Crystal & Symmetry & System & Functional & Result & measured \\
\hline
2H-AgNiO2 & P63/mmc & - & DFT-PBE & frequency of the lowest Γ-point optical mode (negative values denote imaginary frequencies) 42.28 cm⁻¹ & - \\
LiNa2CuSe2 & P-6m2 & -0.5% biaxial strain in the (0001) plane & SevenNet-l3i5 (machine-learned potential) & frequency of the lowest Γ-point optical mode (negative values denote imaginary frequencies) 53.03 cm⁻¹ & - \\
CrAl3 & Pm-3m & - & DFT-PBE & frequency of the lowest Γ-point optical mode (negative values denote imaginary frequencies) 221.0 cm⁻¹ & - \\
Hf2VCo & P4/mmm & - & MACE-MPA-0 (machine-learned potential) & frequency of the lowest Γ-point optical mode (negative values denote imaginary frequencies) 73.96 cm⁻¹ & - \\
TiGe2O6 & C222 & - & DFT-PBE & frequency of the lowest Γ-point optical mode (negative values denote imaginary frequencies) -75.33 cm⁻¹; ⟨ε_∞⟩ 2.973 & - \\
ordered Mg0.25Zn0.75O & P3m1 & +2% biaxial strain in the (0001) plane, other dimensions held & DFT-PBEsol & frequency of the lowest Γ-point optical mode (negative values denote imaginary frequencies) 73.77 cm⁻¹ & - \\
Cs3BrI2 & P4/mmm & +1.5% biaxial strain in the (001) plane, other dimensions held & DFT-PBEsol & frequency of the lowest Γ-point optical mode (negative values denote imaginary frequencies) 23.04 cm⁻¹ & - \\
purple plague (AuAl2) & - & -1.5% uniaxial strain along [001] & EAM (force field) & frequency of the lowest Γ-point optical mode (negative values denote imaginary frequencies) 161.7 cm⁻¹ & - \\
YAlO3 & R-3c & - & DFT-PBEsol & frequency of the lowest Γ-point optical mode (negative values denote imaginary frequencies) 12.13 cm⁻¹; ⟨ε_∞⟩ 4.278; direction-averaged n(0) 2.068; optical anisotropy Δn (n_e − n_o) -0.046 & YAlO3 (Pnma): refractive index 1.95 (single crystal, at 370 nm, Ce-activated), size of the birefringence 0.017 (single crystal, at 589 nm); YAlO3 (orthorhombic distorted perovskite (Pbnm), Pnma): electronic permittivity 3.7 (single crystal, along c, 300 K, spectroscopic ellipsometry) \\
ordered Cd0.5Hg0.5Te & P-4m2 & -2% uniaxial strain along [100] & DFT-PBEsol & frequency of the lowest Γ-point optical mode (negative values denote imaginary frequencies) 24.42 cm⁻¹ & - \\
h-BN-type MgO & - & at 16 GPa & DFT-r2SCAN & frequency of the lowest Γ-point optical mode (negative values denote imaginary frequencies) 314.0 cm⁻¹ & - \\
Ca4P2O & I4/mmm & +2.25% biaxial strain in the (110) plane & DFT (LDA) & frequency of the lowest Γ-point optical mode (negative values denote imaginary frequencies) 87.79 cm⁻¹ & - \\
ordered Si0.5Ge0.5 & P-6m2 & -1.5% biaxial strain in the (10-10) plane, other dimensions held & PET-OMat-S (machine-learned potential) & frequency of the lowest Γ-point optical mode (negative values denote imaginary frequencies) 69.70 cm⁻¹ & - \\
cotunnite-type PbBr2 & - & - & DFT-PBEsol & frequency of the lowest Γ-point optical mode (negative values denote imaginary frequencies) 15.95 cm⁻¹; ⟨ε_∞⟩ 6.283; direction-averaged n(0) 2.507 & refractive index 2.53 (white light) \\
Nb4CS3 & P3m1 & - & PET-MAD-S 1.6 (machine-learned potential) & frequency of the lowest Γ-point optical mode (negative values denote imaginary frequencies) 46.13 cm⁻¹ & - \\
AlN & P63/mmc & +0.75% uniaxial strain along [11-20] & PET-MAD-S 1.6 (machine-learned potential) & frequency of the lowest Γ-point optical mode (negative values denote imaginary frequencies) 188.0 cm⁻¹ & - \\
AgGa2S4 & I4/mmm & - & PET-OMat-S (machine-learned potential) & frequency of the lowest Γ-point optical mode (negative values denote imaginary frequencies) -122.7 cm⁻¹ & - \\
TaNb3N4 & Pmm2 & +4.5% biaxial strain in the (001) plane & PET-OMat-S (machine-learned potential) & frequency of the lowest Γ-point optical mode (negative values denote imaginary frequencies) 144.9 cm⁻¹ & - \\
AlAgCu & Imma & - & PET-MAD-S 1.6 (machine-learned potential) & frequency of the lowest Γ-point optical mode (negative values denote imaginary frequencies) -83.27 cm⁻¹ & - \\
ordered W0.5Mo0.5S2 & P-6m2 & -2% biaxial strain in the (0001) plane & PBE+D3(BJ) & frequency of the lowest Γ-point optical mode (negative values denote imaginary frequencies) 34.51 cm⁻¹; ⟨ε_∞⟩ 12.06; direction-averaged n(0) 3.473 & - \\
alpha-MoSi2 & I4/mmm & -1.2% uniaxial strain along [001] & PET-MAD-S 1.6 (machine-learned potential) & frequency of the lowest Γ-point optical mode (negative values denote imaginary frequencies) 273.1 cm⁻¹ & - \\
Pb2MgSe2Te & P-3m1 & +2.4% uniaxial strain along [0001] & DFT-PBEsol & frequency of the lowest Γ-point optical mode (negative values denote imaginary frequencies) 49.98 cm⁻¹ & - \\
beta-Si3N4 & P63/m & - & DFT-PBEsol & frequency of the lowest Γ-point optical mode (negative values denote imaginary frequencies) 174.8 cm⁻¹; ⟨ε_∞⟩ 4.269 & electronic permittivity 4 \\
PbZrO2Se & P4/mmm & - & DFT (LDA) & frequency of the lowest Γ-point optical mode (negative values denote imaginary frequencies) -191.5 cm⁻¹ & - \\
ReMoO6 & P4mm & - & PET-MAD-S 1.6 (machine-learned potential) & frequency of the lowest Γ-point optical mode (negative values denote imaginary frequencies) -29.30 cm⁻¹ & - \\
Sc4InAlN6 & C2/m & -2% uniaxial strain along [001] & DFT-r2SCAN & frequency of the lowest Γ-point optical mode (negative values denote imaginary frequencies) 128.3 cm⁻¹; ⟨ε_∞⟩ 8.153; direction-averaged n(0) 2.855 & - \\
cristobalite-type GeO2 & P41212 & +2.4% biaxial strain in the (001) plane, other dimensions held & DFT (LDA) & frequency of the lowest Γ-point optical mode (negative values denote imaginary frequencies) 64.09 cm⁻¹ & - \\
Li3Ag3Sn2 & Pmm2 & - & SevenNet-0 (machine-learned potential) & frequency of the lowest Γ-point optical mode (negative values denote imaginary frequencies) 45.99 cm⁻¹ & - \\
NaInB2C2 & P-3m1 & - & PET-OMat-S (machine-learned potential) & frequency of the lowest Γ-point optical mode (negative values denote imaginary frequencies) -66.48 cm⁻¹ & - \\
YPtSb & F-43m & +2% biaxial strain in the (001) plane & DFT-PBE & frequency of the lowest Γ-point optical mode (negative values denote imaginary frequencies) 111.4 cm⁻¹ & - \\
ordered GaP0.75Sb0.25 & Cm & - & DFT-r2SCAN & frequency of the lowest Γ-point optical mode (negative values denote imaginary frequencies) 60.46 cm⁻¹ & - \\
PbTi2SnO6 & P4/mmm & - & SevenNet-0 (machine-learned potential) & frequency of the lowest Γ-point optical mode (negative values denote imaginary frequencies) -201.1 cm⁻¹ & - \\